Calculated properties

With DFT (PBEsol), we obtain for rhombohedral LuYCu$_{6}$ in R$\bar{3}$m, No. 166 a mean density of states in a window of roughly ±0.2 eV centred on E$_{F}$ of 0.530 states/eV per atom. With MACE-MPA-0 (machine-learned potential), we obtain for YPbPSe in P4/mmm a Hill-averaged shear modulus G$_{H}$ of 32.26 GPa, an E$_{Hill}$ of 82.73 GPa, an elastic tensor component C$_{11}$ of 105.3 GPa, an elastic tensor component C$_{12}$ of 63.92 GPa, an elastic tensor component C$_{13}$ of 24.74 GPa and an elastic tensor component C$_{33}$ of 133.2 GPa. With DFT (PBE), we obtain for trigonal RhRu$_{2}$Al$_{3}$ in P$\bar{3}$m1, No. 164 a bulk resistivity × MFP, c direction of 10.02 10⁻¹⁶ Ω m². With DFT (PBE), we obtain for cinnabar HgTe an atomic volume of 34 A^3/atom. As measured, HgTe (F-43m) has a volume of 33.85 Å³/atom (diffraction). With DFT (PBE), we obtain for trigonal SrCeO$_{3}$ in P3m1, No. 156 (-2% biaxial strain parallel to (0001)) a (0001) out-of-plane strain of 2.069 %. Calculations on orthorhombic NbAl in Cmmm, No. 65 with revTPSS (remark: doubtful) yield a Fermi velocity averaged over the Fermi surface of 5.465 10⁵ m/s. Calculations on MnO2 in P42nm (+3% biaxial strain in the (001) plane, other dimensions held) with DFT (PBE) yield a net magnetization of 0.0 μ_B/atom. Calculations on cubic BaPbLaPO$_{6}$ in F$\bar{4}$3m, No. 216 (+2% biaxial strain parallel to (001)) with CHGNet 0.3.0 (machine-learned potential) yield an atomic volume of 14 A^3/atom. Calculations on Cr6CdGe in Pm-3 with MACE-MPA-0 (machine-learned potential) yield a K$_{0}$ of 183 GPa. With DFT (PBEsol), we obtain for trigonal Sc$_{2}$GaN$_{3}$ in P$\bar{3}$m1, No. 164 a K$_{0}$ of 217 GPa. Calculations on Ga in Cmce with SevenNet-0 (machine-learned potential) (remark: doubtful: it relaxed to a cell whose proportions differ from the given one's by over 8%) yield an atomic volume of 20 A^3/atom. In experiments on it, the volume is 19.59 Å³/atom (diffraction). Calculations on rhombohedral GdGa$_{3}$O$_{6}$ in R3, No. 146 with DFT (PBE) (remark: doubtful) yield a hole effective mass (harmonic mean over directions) of 3.142 m₀. With MACE-MPA-0 (machine-learned potential), we obtain for tetragonal NiCu$_{2}$Be in P4/mmm, No. 123 a frequency of the lowest Γ-point optical mode (negative values denote imaginary frequencies) of 148.8 1/cm. With revPBE, we obtain for cubic TiCl$_{2}$ in Fm$\bar{3}$m, No. 225 a calculated energy band gap of 1.1 eV. With DFT (PBEsol), we obtain for monoclinic Ta$_{2}$Nb$_{2}$AsP$_{3}$ in Cm, No. 8 (-1.2% biaxial strain parallel to (010)) a longest Nb–X distance (X = first-shell neighbor) of 2.569 angstrom and a (010) out-of-plane strain of 1.045 %. Calculations on Sr3HfMoO7 in I4mm with MACE-MPA-0 (machine-learned potential) yield a Hill-averaged shear modulus G$_{H}$ of 62.73 GPa, an E$_{Hill}$ of 162.0 GPa, an elastic tensor component C$_{11}$ of 233.3 GPa, an elastic tensor component C$_{12}$ of 67.02 GPa, an elastic tensor component C$_{13}$ of 85.01 GPa and an elastic tensor component C$_{33}$ of 222.6 GPa. Calculations on a nanosheet of ZrSnSe$_{4}$ with revPBE yield a mean density of states in a window of roughly ±0.2 eV centred on E$_{F}$ of 0.190 states/eV per atom. Calculations on orthorhombic TaOTe in Cmmm, No. 65 with MACE-MPA-0 (machine-learned potential) yield an atomic volume of 19 A^3/atom. With PET-OMAD-S (machine-learned potential), we obtain for orthorhombic Ba$_{2}$SrTi$_{3}$O$_{9}$ in Amm2, No. 38 (+1.6% biaxial strain parallel to (001)) an atomic volume of 13 A^3/atom. Calculations on Cu3Au-type SnPt$_{3}$ with DFT (PBEsol) yield a frequency of the lowest Γ-point optical mode (negative values denote imaginary frequencies) of 90.99 1/cm. Calculations on orthorhombic ZrTiSi$_{2}$ in Pmn2$_{1}$, No. 31 (+2.4% biaxial strain parallel to (001)) with PW91 yield a mean density of states in a window of roughly ±0.2 eV centred on E$_{F}$ of 0.310 states/eV per atom. With DFT-LDA, we obtain for LaHg in Pm-3m (on the lattice of LaZn) a mean density of states in a window of roughly ±0.2 eV centred on E$_{F}$ of 1.107 states/eV per atom and a Fermi velocity averaged over the Fermi surface of 4.663 10⁵ m/s. Calculations on monoclinic Hf$_{2}$Zr$_{3}$Ti$_{3}$N$_{8}$ in P2/m, No. 10 (-1.5% biaxial strain parallel to (001)) with DFT (PBEsol) yield a longest N–X distance (X = first-shell neighbor) of 2.314 angstrom and a (001) out-of-plane strain of 0.634 %. Calculations on B2NP in R3m with DFT (PBE) yield an average electron effective mass of 0.41 m₀. With PBE+U, we obtain for hexagonal SnMnFe$_{3}$O$_{7}$ in P6$_{3}$, No. 173 an atomic volume of 12 A^3/atom. With CHGNet 0.3.0 (machine-learned potential), we obtain for orthorhombic LaCoO$_{3}$ in Imma, No. 74 (-4.5% biaxial strain parallel to (010)) an E$_{strained}$ − E$_{unstrained}$ of 23.15 meV atom⁻¹ and a half-trace of the in-plane stress tensor (compression negative) of -6.743 GPa. With r2SCAN meta-GGA, we obtain for orthorhombic Ca$_{2}$CuNi$_{2}$O$_{5}$ in Cmmm, No. 65 a net magnetization of 0.0 μ_B/atom. Calculations on ilmenite-type NaNbO$_{3}$ with HSEsol yield a calculated smallest direct gap of 5.580 eV. Experiment gives NaNbO3 (Pbcm) a smallest direct gap of 4.45 eV (295 K, spectroscopic ellipsometry). Calculations on MgHg3Zn2S6 in P3m1 with DFT (PBE) yield a K$_{0}$ of 56 GPa. With SCAN, we obtain for monoclinic La$_{2}$FeAlO$_{6}$ in C2/m, No. 12 a largest atomic spin magnetic moment of 4.114 μ_B. With DFT (PBE), we obtain for orthorhombic Li$_{2}$RhNi$_{2}$C$_{2}$ in Pbam, No. 55 an atomic volume of 10 A^3/atom. With r2SCAN meta-GGA, we obtain for hexagonal LaCrGe$_{3}$ in P6$_{3}$/mmc, No. 194 (nonmagnetic calculation) (remark: doubtful: it includes the strain energy of another functional's geometry) an energy relative to the FM-initialized state of 543.1 meV per Cr atom.